crystal & space group & system & functional & remark & result & experiment \\
\hline
Cs3KH3Br & Pmmm & - & r2SCAN meta-GGA & - & mass density 2.970 g cm⁻³; mean NN distance 3.119 Å; lattice parameter a 4.508 Å; cell parameter along the b axis 6.815 Å; lattice parameter c 9.477 Å; average nearest-neighbor distance around Cs (CN = 6) 3.378 Å & - \\
Cs1 S2 Y1 & R$\bar{3}$m & - & DFT (PBEsol) & - & theoretical band gap 1.96 eV & - \\
CdInBiTe & R3m & - & r2SCAN meta-GGA & doubtful: two programs disagree under PBEsol & lattice thermal conductivity (κ$_{xx}$ + κ$_{yy}$ + κ$_{zz}$)/3 at 300 K 4.889 W/m·K; lattice thermal conductivity perpendicular to the c axis at 300 K 4.949 W/m·K; average lattice thermal conductivity of the isotopically pure crystal at 300 K 4.929 W/m·K & - \\
Al4 As2 In1 P3 & Imm2 & -3.6% (001) biaxial strain, out-of-plane dimension fixed & HSE06 hybrid DFT & - & lowest zone-center optical phonon frequency (negative if imaginary) 62.74 cm-1 & - \\
β-yttrium disilicate & - & (100) plane strained biaxially by +0.75% & M05-2X & - & theoretical band gap 9.56 eV & - \\
Cr1 Cu3 Se3 Te1 & R3m & - & DFT (PBEsol) & - & mixing energy relative to CrCu$_3$Se$_4$ and CrCu$_3$Te$_4$ in the P$\bar{4}$3m structure -0.793 meV per atom; VRH Poisson's ratio 0.292; aggregate compressional wave velocity V$_P$ 3.269 km s⁻¹; polycrystalline transverse sound velocity 1.772 km s⁻¹; Debye temperature (elastic) 210.7 K & - \\
Li2YSbSe4 & P2/m & - & r2SCAN meta-GGA & - & volume per atom 23.3 Å³/atom & - \\
trititanium aluminide & Pmmn & - & DFT (PBEsol) & - & theoretical band gap 0.00 eV & Ti3Al (P63/mmc): band gap = 0 eV (metallic, no gap) \\
orthorhombic-I zirconia & Pbca & - & rigid-ion Morse (force field) & - & volume per atom 11.4 Å³/atom & ZrO2 (P21/c): volume = 11.72 Å³/atom (diffraction) \\
Ba2 Mn1 O8 Re1 Sr1 & R3m & - & optB88-vdW & - & theoretical band gap 0.00 eV & - \\
orthorhombic chromium monoboride & - & shear strain of +1.5% between the [001] and [010] directions & SCAN & - & density of states N(E) averaged over approximately E$_F$ ± 0.2 eV 0.595 states/eV per atom; mean Fermi speed 3.625 10⁵ m/s; strain energy 1.318 meV per atom; shear stress τ 3.476 GPa & - \\
Ni2 Rh1 Sc3 & P4/mmm & - & RPA@r²SCAN & - & ΔH$_f$ -0.66 eV per atom & - \\
Ba4 P1 Sn1 & P4/mmm & - & HSE06 hybrid DFT & doubtful: it includes the strain energy of another functional's geometry & ΔH$_f$ -0.79 eV per atom & - \\
InGa3As3Sb & Pm & - & PET-OMat-S (machine-learned potential) & - & Debye temperature (elastic) 264.8 K & - \\
Cd5 Hg3 S8 & P3m1 & - & Stillinger-Weber (force field) & - & C$_{44}$ 30.92 GPa; VRH Poisson's ratio 0.272; aggregate compressional wave velocity V$_P$ 4.304 km s⁻¹; polycrystalline transverse sound velocity 2.409 km s⁻¹; Debye temperature (elastic) 273.2 K & - \\
TiS & P63/mmc & - & r²SCAN+rVV10 & - & volume per atom 14.7 Å³/atom & volume = 15.18 Å³/atom (diffraction) \\
Hf1 Na2 Rb2 Te4 & C222 & - & r²SCAN+D3(BJ) & - & ΔH$_f$ -1.12 eV per atom & - \\
MAX-phase Zr$_2$InN & - & - & r2SCAN meta-GGA & - & lattice parameter a 3.292 Å; lattice parameter c 14.90 Å; mass density 7.395 g cm⁻³; mean NN distance 2.486 Å; d$_{min}$(N–first shell) 2.275 Å; maximum distance from N to its first-shell neighbors 2.275 Å & a = 3.27, c = 14.83 Å (MAX phase), density = 7.53 g/cm³ (hexagonal, X-ray density) \\
Na3YP2O8 & C2/m & - & SevenNet-0+D3(BJ) (machine-learned potential) & - & B$_0$ 65 GPa & - \\
TiSi2-type titanium digermanide & - & (001) plane strained biaxially by +1% & r2SCAN meta-GGA & - & density of states N(E) averaged over approximately E$_F$ ± 0.2 eV 0.334 states/eV per atom; strain energy 2.189 meV per atom; mean in-plane normal stress in the tension-positive convention 2.255 GPa & - \\
Sb4Se4BrCl3 & Cm & - & r²SCAN+D3(BJ) & - & average nearest-neighbor distance around Cl (CN = 3) 2.883 Å; average nearest-neighbor distance around Br (CN = 3) 3.012 Å & - \\
BaClBr & Pnma & - & r²SCAN+D3(BJ) & - & lowest zone-center optical phonon frequency (negative if imaginary) 21.20 cm-1; relative permittivity ε$_r$ (electronic contribution, averaged over directions) 3.161; orientationally averaged refractive index in the long-wavelength limit 1.778 & - \\
Na2 O6 Sn1 Te1 & R$\bar{3}$ & - & DFT (PBEsol) & without LO-TO splitting & ω$_{max}$(Γ) 774 cm-1 & - \\
Ca1 Ir1 P1 & P$\bar{6}$m2 & - & DFT (PBEsol) & - & density of states N(E) averaged over approximately E$_F$ ± 0.2 eV 0.654 states/eV per atom; mean Fermi speed 5.145 10⁵ m/s; ħω_p (directional average) 5.891 eV; bare in-plane plasma frequency ω$_p$,ab 7.002 eV; intraband plasma frequency ω$_p$ (E ∥ c) 2.458 eV; (ρλ)_avg over directions 10.28 10⁻¹⁶ Ω m² & - \\
Ta8Zr3Nb & C2/m & - & PET-OMAD-S (machine-learned potential) & - & polycrystalline transverse sound velocity 1.228 km s⁻¹; Debye temperature (elastic) 156.9 K & - \\
Br2 Se2 Zr1 & C2/m & -3.6% (001) biaxial strain, out-of-plane dimension fixed & HSE06+D3 & - & mean NN distance 2.529 Å; d$_{min}$(Zr–first shell) 2.676 Å; maximum distance from Zr to its first-shell neighbors 2.776 Å & - \\
BaMg2Cu2 & I4/mmm & +0.75% uniaxial strain along [001] & HSE06 hybrid DFT & - & lowest zone-center optical phonon frequency (negative if imaginary) 88.10 cm-1 & - \\
P4 Sr3 Zn2 & C2/m & - & DFT (PBEsol) & - & G$_{VRH}$ 38.44 GPa; Young's modulus E in the Hill approximation 94.83 GPa; VRH Poisson's ratio 0.233; aggregate compressional wave velocity V$_P$ 5.057 km s⁻¹; polycrystalline transverse sound velocity 2.982 km s⁻¹; Debye temperature (elastic) 350.6 K & - \\
Au2 Ca1 Sr1 Zn1 & Imm2 & +2% strain along [001], no Poisson relaxation & HSE06 hybrid DFT & - & density of states N(E) averaged over approximately E$_F$ ± 0.2 eV 0.369 states/eV per atom; strain energy 2.323 meV per atom; uniaxial stress (tension positive) 1.472 GPa & - \\
Au1 C1 Mn1 Sc2 & P4/mmm & - & optPBE-vdW & not the ground state & volume per atom 15.9 Å³/atom & - \\
YCuSe2 & C2/m & - & r2SCAN meta-GGA & - & volume per atom 23.2 Å³/atom & - \\
Ga3 S3 Se1 Te2 Tl3 & P31m & - & mTASK & - & theoretical smallest direct gap 0.362 eV & - \\